DFT results

Formula, Space group, System, Theory, Result, measured
ScInGaN3, P3m1, -, DFT (PBEsol), unit-cell parameter a 3.164 Å; cell length c 7.633 Å, -
ordered W0.5Mo0.5B2, P-6m2, -, DFT (PBE), unit-cell parameter a 3.018 Å; cell length c 14.00 Å, -
SnGeSi, P3m1, "Bi substituting for Ge (next to 3 Ge and 1 Si), 1 in 12", DFT (r2SCAN), unit-cell parameter a 4.216 Å; cell length c 20.48 Å; average of the 4 shortest interatomic distances from the doping site 2.759 Å; volumetric strain based on volume per atom 2.060 %, -
TiCrB4, P6/mmm, "substitutional Mg on the Ti site, 1/4 substitution", DFT (r2SCAN), unit-cell parameter a 3.016 Å; cell length c 6.297 Å; average of the 12 shortest interatomic distances from the doping site 2.396 Å; volumetric strain based on volume per atom 0.830 %, -
Ga3P3H2, R3m, -, PBE+D3(BJ), unit-cell parameter a 3.862 Å; cell length c 32.06 Å, -
SrCu2O3, Cmmm, -, DFT (PBE), unit-cell parameter a 3.982 Å; b 11.60 Å; volumetric mass density 5.275 g/cm3; ⟨dNN⟩ 2.038 Å; shortest interatomic contact 1.912 Å, "a = 3.93 Å (290 K, powder X-ray diffraction, on the paper's own axes)"
WTi3C4, R-3m, "substitutional B on the C site (next to 3 Ti and 3 W), 1/16 substitution", DFT (PBEsol), unit-cell parameter a 3.046 Å; cell length c 29.95 Å; average of the 6 shortest interatomic distances from the doping site 2.185 Å; volumetric strain based on volume per atom 0.517 %, -
WSn2, P6222, -, DFT (PBE), unit-cell parameter a 5.251 Å; cell length c 7.521 Å; volumetric mass density 11.69 g/cm3; ⟨dNN⟩ 2.924 Å; shortest interatomic contact 2.924 Å, -
Zr4C3N, R-3m, "substitutional Hf on the Zr site (next to 6 C), 6.25% Hf doping", DFT (PBE), unit-cell parameter a 3.313 Å; cell length c 32.41 Å; average of the 6 shortest interatomic distances from the doping site 2.344 Å; volumetric strain based on volume per atom -0.258 %, -
ZrTa2C3, P-3m1, "substitutional vanadium on the Zr site, 1/4 substitution", DFT (r2SCAN), unit-cell parameter a 3.182 Å; cell length c 7.803 Å; average of the 6 shortest interatomic distances from the doping site 2.244 Å; volumetric strain based on volume per atom -2.381 %, -
GeSi2N4, Pm, "substitutional O on the N site (site 5 of 8), 1/16 substitution", DFT (PBEsol), unit-cell parameter a 7.754 Å; b 2.991 Å; cell length c 7.785 Å; average of the 3 shortest interatomic distances from the doping site 1.827 Å; volumetric strain based on volume per atom 1.337 %, -
rhombohedral KNbO3, -, -, DFT (r2SCAN), unit-cell parameter a 5.680 Å; cell length c 6.984 Å, -
YGe2SbTe5, P3m1, -, rev-vdW-DF2, unit-cell parameter a 4.276 Å; cell length c 17.22 Å, -
Pa3Sb4, I-43d, "substitutional Zr on the Pa site, 16.7% Zr doping", DFT (r2SCAN), unit-cell parameter a 9.087 Å; average of the 8 shortest interatomic distances from the doping site 3.098 Å; volumetric strain based on volume per atom -1.864 %, -
NbSnS2, P63/mmc, "substitutional Al on the Sn site, 1/8 substitution", DFT (PBE), unit-cell parameter a 3.337 Å; cell length c 17.42 Å; average of the 2 shortest interatomic distances from the doping site 2.701 Å; volumetric strain based on volume per atom -1.282 %, -
ZrCl3, P63/mcm, "substitutional S on the Cl site, 1/18 substitution", r²SCAN+D3(BJ), unit-cell parameter a 6.332 Å; cell length c 6.052 Å; average of the 2 shortest interatomic distances from the doping site 2.428 Å; volumetric strain based on volume per atom 0.413 %, -
VTiCN, R3m, "substitutional Fe on the Ti site, 1/7 substitution", DFT (PBEsol), unit-cell parameter a 2.934 Å; cell length c 14.50 Å; average of the 6 shortest interatomic distances from the doping site 2.113 Å; volumetric strain based on volume per atom -0.548 %, -
orthorhombic Ni2Si, -, -, DFT (PBEsol), unit-cell parameter a 4.913 Å; b 3.697 Å; cell length c 7.006 Å; volumetric mass density 7.591 g/cm3; ⟨dNN⟩ 2.299 Å; shortest interatomic contact 2.291 Å, "a = 5.001, b = 3.727, c = 7.054 Å (powder, Guinier X-ray diffraction, on the paper's own axes), density 7.4 g/cm³ (300 K)"
Si3GeC4, P-43m, "Li substituting for Ge, 1 in 4", DFT (PBE), unit-cell parameter a 4.441 Å; average of the 4 shortest interatomic distances from the doping site 2.103 Å; volumetric strain based on volume per atom 0.426 %, -
MgCdZnO3, P3m1, "substitutional Cu on the Mg site, -1% biaxial strain in the (0001) plane, 1/4 doping", DFT (PBEsol), unit-cell parameter a 3.068 Å; cell length c 7.770 Å; average of the 6 shortest interatomic distances from the doping site 2.135 Å; volumetric strain based on volume per atom 0.100 %, -
SbNbS4, P-6m2, "substitutional W on the Nb site, 1/4 substitution", PBE+D3(BJ), unit-cell parameter a 3.397 Å; cell length c 12.07 Å; average of the 6 shortest interatomic distances from the doping site 2.444 Å; volumetric strain based on volume per atom -0.247 %, -
Bi2Te3, -, "S substituting for Te (6-fold site) in a sheet, 1 in 21", DFT (PBE), unit-cell parameter a 4.406 Å; z_max − z_min of the atomic positions 7.611 Å; average of the 6 shortest interatomic distances from the doping site 3.130 Å; per-atom area change ΔA/A0 -0.770 %, -
CaB3C3, R3m, "substitutional Ce on the Ca site, 1/4 substitution", DFT (PBEsol), unit-cell parameter a 7.241 Å; cell length c 4.559 Å; average of the 12 shortest interatomic distances from the doping site 2.701 Å; volumetric strain based on volume per atom -0.568 %, -
PtPdSe2S2, P21, -, rev-vdW-DF2, unit-cell parameter a 5.628 Å; b 7.796 Å; cell length c 5.741 Å, -